Calculated properties

DFT (PBEsol) gives rhombohedral YScN$_2$ (R$\bar{3}$m, rhombohedral) a cell volume per atom of 12.7 Å³/atom.

In the lab, Mo4GaSe8 (F-43m) shows a volume of 20.17 Å³/atom (diffraction). PET-OMat-S (machine-learned potential) gives Mo4GaSe8 (F-43m) a cell volume per atom of 20.9 Å³/atom.

DFT (PBE) predicts that GeSi4C5 (R3m) has a cell volume per atom of 10.8 Å³/atom.

r2SCAN meta-GGA gives monoclinic Ta$_3$NbN$_4$O$_4$ (Cm, monoclinic) a cell volume per atom of 13.5 Å³/atom.

When Ge (Fd-3m) is measured, the volume is 22.63 Å³/atom (diffraction). Tersoff (force field) predicts that hexagonal-diamond Ge has a cell volume per atom of 22.6 Å³/atom.

SevenNet-l3i5+D3(BJ) (machine-learned potential) gives orthorhombic Pb$_2$ZrTiO$_6$ (Pmm2, orthorhombic) (starting from the Pm structure) a cell volume per atom of 14.0 Å³/atom.

DFT (PBEsol) predicts that BaAg2Ga (R-3m) (+0.5% biaxial strain in the (0001) plane) has a cell volume per atom of 25.9 Å³/atom.

PET-OMat-S (machine-learned potential) gives hexagonal Zr$_3$Al$_3$C$_5$ (P6$_3$/mmc, hexagonal) ((11$\bar{2}$0) biaxial strain, ε = -3.6%) a cell volume per atom of 11.7 Å³/atom.

PET-OMat-S (machine-learned potential) predicts that K3BaSe2Cl (P4/mmm) has a cell volume per atom of 40.3 Å³/atom.

MACE-MPA-0 (machine-learned potential) predicts that monoclinic Sc$_5$AlN$_6$ (P2/m, monoclinic) (-2% uniaxial strain parallel to [001]) has a cell volume per atom of 10.9 Å³/atom.

SevenNet-l3i5 (machine-learned potential) gives NbMoV2O8 (Pmmm) (+0.8% biaxial strain in the (001) plane) a cell volume per atom of 11.7 Å³/atom.

EAM (force field) predicts that tetragonal Fe$_9$Pt$_2$Pd (P4/mmm, tetragonal) has a cell volume per atom of 12.2 Å³/atom.

Experiment gives unstrained Ni20B6Sn3 (Fm-3m) a volume of 10.26 Å³/atom (diffraction). DFT (PBEsol) predicts that cubic Ni$_{20}$B$_6$Sn$_3$ (Fm$\bar{3}$m, cubic) (+1.5% uniaxial strain parallel to [111]) has a cell volume per atom of 10.2 Å³/atom.

DFT (PBEsol) gives orthorhombic Ge$_3$S$_2$Se (Immm, orthorhombic) a cell volume per atom of 19.8 Å³/atom.

rev-vdW-DF2 predicts that trigonal Ge$_2$Sb$_2$S$_5$ (P$\bar{3}$m1, trigonal) has a cell volume per atom of 22.3 Å³/atom.

PET-OMat-S (machine-learned potential) gives orthorhombic Sr$_2$ZrTiO$_6$ (Amm2, orthorhombic) a cell volume per atom of 13.7 Å³/atom.